First-principles data

Compound; Symmetry; Case; Method; Remark; Result; experimental value
SiC3; R3m; -; SevenNet-0 (machine-learned potential); -; volume per atom 8 Å³ per atom; -
Hf5ZrN6; P-6m2; -3% biaxial strain in the (0001) plane, other dimensions held; r²SCAN; -; calculated band gap Eg 0.0 eV; -
ZnPbTe2; R-3m, rhombohedral; -; PBEsol; without LO-TO splitting; highest Γ-point phonon frequency 119 cm⁻¹; -
Ni2CoFe3; P4/mmm, tetragonal; -; r²SCAN; -; magnetic moment 1.9 μB per atom; -
bismuth ferrite (BiFeO3); R3c, rhombohedral; (10-10) biaxial strain, ε∥ = +2%, ε⊥ = 0; SevenNet-l3i5 (machine-learned potential); -; "strain energy 6.374 meV atom⁻¹; average in-plane stress (σxx + σyy)/2 (tensile > 0) 3.775 GPa"; -
TiCoGe; P-62m; +1.5% biaxial strain in the (0001) plane, other dimensions held; PBE; -; "largest single-site spin moment (m_max) 0.333 μB; strain energy 6.339 meV atom⁻¹; average in-plane stress (σxx + σyy)/2 (tensile > 0) 4.944 GPa"; -
ordered Cd0.5Hg0.5Te; R3m, rhombohedral; -; PBEsol; -; volume per atom 34 Å³ per atom; -
Zr2SnSr3O9; Cmmm, orthorhombic; at p = 12 GPa; HSE06@PBE; -; calculated band gap Eg 6.0 eV; -
rock-salt sodium chloride; -; ε_[111] = -3%, uniaxial; PBEsol; -; "strain energy 2.231 meV atom⁻¹; uniaxial stress (tension positive) -0.894 GPa"; -
ordered Sn0.25Si0.75; P-3m1, trigonal; ε_biax = -0.5% in the (10-10) plane; PBEsol; -; lowest optical phonon frequency at Γ (imaginary shown as negative) 44.74 cm⁻¹; -
ordered MgSn0.5Si0.5N2; I-4, tetragonal; uniaxial ε_[001] = +1.6%, ε⊥ = 0; LDA; -; "hole effective mass mh* harmonically averaged over directions 1.110 m_0; strain energy 1.798 meV atom⁻¹; uniaxial stress (tension positive) 3.050 GPa"; -
ordered W0.5Mo0.5O3; Amm2, orthorhombic; ε_[010] = +1.5%, uniaxial; r²SCAN; doubtful; hole effective mass mh* harmonically averaged over directions 1.658 m_0; -
ZrPbCu2Se4; Pm, monoclinic; -; HSEsol; -; calculated lowest direct band-gap energy E_dir 0.705 eV; -
Nb2SnPb3O9; P4/mmm, tetragonal; lattice fixed to that of Pb3SnTi2O9; PBEsol; -; electronic DOS in a window of about ±0.4 eV centered on the Fermi energy 0.273 states/eV per atom; -
VTi3O8; Cm, monoclinic; ε_biax = -1% in the (001) plane; PBEsol; -; volume per atom 12 Å³ per atom; -
TiHfLaLiO6; F-43m, cubic; -; PBE0; -; calculated lowest direct band-gap energy E_dir 4.698 eV; -
TaVCSi; R3m; +1.5% biaxial strain in the (0001) plane; MACE-MPA-0 (machine-learned potential); -; "strain energy 4.586 meV atom⁻¹; average in-plane stress (σxx + σyy)/2 (tensile > 0) 3.749 GPa"; -
VTa2NbS8; Pmmm; -3% biaxial strain in the (001) plane, other dimensions held; PET-OMat-S (machine-learned potential); -; "strain energy 32.89 meV atom⁻¹; average in-plane stress (σxx + σyy)/2 (tensile > 0) -9.536 GPa"; -
Cd2ZnS2Se; P3m1; -; Stillinger-Weber (force field); -; volume per atom 24 Å³ per atom; -
Na2MnNiO4; I-4m2; -2.4% biaxial strain in the (100) plane, other dimensions held; PBEsol; -; magnetic moment 0.4 μB per atom; -
ordered Ba0.5Sr0.5ZrO3; Amm2, orthorhombic; uniaxial ε_[010] = +1.5%, ε⊥ = 0; PBEsol; -; "hole effective mass mh* harmonically averaged over directions 1.299 m_0; strain energy 2.560 meV atom⁻¹; uniaxial stress (tension positive) 4.074 GPa"; -
WHfO4; Pc, monoclinic; +6.75% [001]/[010] shear strain; r²SCAN; -; "average nearest-neighbour interatomic distance 2.031 Å; shortest W–X distance (X in the first shell) 1.953 Å; maximum first-shell bond length around tungsten 2.232 Å"; -
arsenic monosulfide (AsS); P6_3mc, hexagonal; -; rev-vdW-DF2; -; volume per atom 24 Å³ per atom; AsS (P21/c): volume 24.92 Å³/atom (293 K, diffraction)
ordered Mg0.5Cd1.5SnO3; P3m1, trigonal; lattice fixed to that of MgCd3Zn2O6; HSEsol; -; calculated band gap Eg 0.0 eV; -
HgFI; P-4m2, tetragonal; -; LDA; -; ΔEf -1.1 eV/atom; -
Ga2InNAs2; P3m1, trigonal; -; SevenNet-l3i5 (machine-learned potential); -; lowest optical phonon frequency at Γ (imaginary shown as negative) 32.05 cm⁻¹; -
AlB6N7; Fmm2, orthorhombic; -; GLLB-SC; -; calculated band gap Eg 5.8 eV; -
ordered Cs0.5Rb0.5GeCl3; P4/mmm, tetragonal; -; PBEsol; -; volume per atom 28 Å³ per atom; -
B2NP; R3m; +2.4% uniaxial strain along [0001]; PBEsol; -; mean strain normal to the load axis -0.357 %; -
CaF2-type cobalt disilicide; -; ε_[111] = +0.5%, uniaxial; r²SCAN; without LO-TO splitting; highest Γ-point phonon frequency 348 cm⁻¹; -
Mn2Sb; P4/nmm; spins ferromagnetic; r²SCAN; -; magnetic moment 2.2 μB per atom; Mn2Sb (tetragonal, P4/nmm): saturation moment per atom 0.627 μB
AlSc2N3; Immm, orthorhombic; -; CHGNet 0.3.0+D3(BJ) (machine-learned potential); without LO-TO splitting; highest Γ-point phonon frequency 543 cm⁻¹; -